{"compound": "MgTi3N4", "space_group": "Pm-3m", "method": "DFT-r2SCAN", "bulk modulus [GPa]": 270}
{"compound": "CuCrS2", "space_group": "No. 186", "method": "DFT-HSE06", "theoretical Eg^dir [eV]": 2.03, "measured": "CuCrS2 (R3m): smallest direct gap = 1.21 eV (nanostructure, UV-vis-NIR absorption)"}
{"compound": "Cu5Sc3Se7", "space_group": "No. 143", "method": "r2SCAN+rVV10", "crystal density [g cm⁻³]": 5.71, "ΔE vs. competing phases [meV per atom]": 36, "cohesive energy Ec [eV per atom]": 4.51}
{"compound": "ordered Sn0.5Ge0.5Te", "space_group": "No. 6", "method": "Boltzmann equation in r2SCAN+rVV10", "wave-like tunneling fraction of the lattice thermal conductivity at 300 K from the Boltzmann transport equation with r2SCAN [%]": 3.65, "κL,max/κL,min (r2SCAN+vdW, 300 K)": 1.4, "lowest directional κL at 300 K (r2SCAN+vdW) [W/mK]": 2.08, "mean relative phonon linewidth at 300 K (dispersion-corrected r2SCAN) [%]": 2.4, "lattice thermal conductivity (κxx + κyy + κzz)/3 at 300 K (r2SCAN, BTE) [W/mK]": 2.44}
{"compound": "Sn5Sb6", "space_group": "No. 166", "method": "phonons alone in PBEsol, at 300 K", "electron mean free path at 300 K [nm]": 9.2}
{"compound": "LiSc2O3", "space_group": "Immm", "system": "spin-orbit: if heavy", "method": "isotropic Eliashberg theory in r2SCAN", "Tc (isotropic Migdal–Eliashberg) [K]": 1.0}
{"compound": "ZnAl2SiN4", "space_group": "No. 82", "system": "temperature: 300, grain: 20", "method": "DFT-r2SCAN", "r2SCAN Boltzmann-transport lattice thermal conductivity κl along the best-conducting direction at 300 K [W/mK]": 72.85, "direction-averaged phonon thermal conductivity of the isotopically pure crystal at 300 K from the Boltzmann transport equation with r2SCAN [W/mK]": 75.52, "fractional four-phonon contribution to the inverse lifetime of heat-carrying phonons at 300 K from Boltzmann transport theory at the r2SCAN level [%]": 2.0, "MFP below which phonons contribute 50% of κ_lat at 300 K (r²SCAN, BTE) [nm]": 380.1, "aa component of the lattice thermal conductivity tensor at 300 K (BTE with r2SCAN force constants) [W/mK]": 69.59, "b-axis lattice thermal conductivity at 300 K from the Boltzmann transport equation with r2SCAN [W/mK]": 69.59}
{"compound": "Li3Pb2Lu3Te8", "space_group": "No. 10", "method": "r2SCAN+rVV10 with the gap of HSE06, with independent particles", "k_film(248 nm)": 2.16, "film refractive index at 248 nm": 2.41}
{"compound": "α-GeTe", "system": "carriers: holes", "method": "a model fitted to full electron-phonon transport (PBEsol, on bands fitted to HSE06's, with spin-orbit coupling)", "remark": "not converged", "highest direction-averaged hole power factor (PF), modeled by a fit to full matrix elements [μW/(cm K²)]": 58}
{"compound": "SrCN2", "space_group": "No. 140", "method": "r2SCANh", "theoretical Eg^dir [eV]": 4.41, "theoretical energy gap including spin-orbit interaction [eV]": 4.23, "crystal density [g cm⁻³]": 3.81, "ΔE vs. competing phases [meV per atom]": 30}
{"compound": "MgAl3", "space_group": "No. 166", "system": "(10-17) surface plane", "method": "DFT-r2SCAN", "vacuum work function [eV]": 3.9}
{"compound": "ZnTiN2", "space_group": "No. 115", "method": "DFT-r2SCAN", "crystal density [g cm⁻³]": 4.92, "ΔE vs. competing phases [meV per atom]": 22, "cohesive energy Ec [eV per atom]": 4.98}
{"compound": "LaMoN3", "space_group": "No. 161", "method": "DFT-HSE06", "theoretical electronic band gap [eV]": 2.0}
{"compound": "CoFe4Te4", "space_group": "No. 25", "system": "(111) surface plane", "method": "DFT-r2SCAN", "remark": "may be polar", "surface energy per unit area [J m-2]": 0.5}
{"compound": "Y3AlO6", "space_group": "Cmc21", "method": "DFT-r2SCAN", "MFP below which phonons contribute 50% of κ_lat at 300 K (r²SCAN, BTE) [nm]": 41.1, "fractional four-phonon contribution to the inverse lifetime of heat-carrying phonons at 300 K from Boltzmann transport theory at the r2SCAN level [%]": 5.4}
{"compound": "Pd6PH3", "space_group": "No. 99", "method": "DFT-r2SCAN", "net magnetization [μB per atom]": 0.0}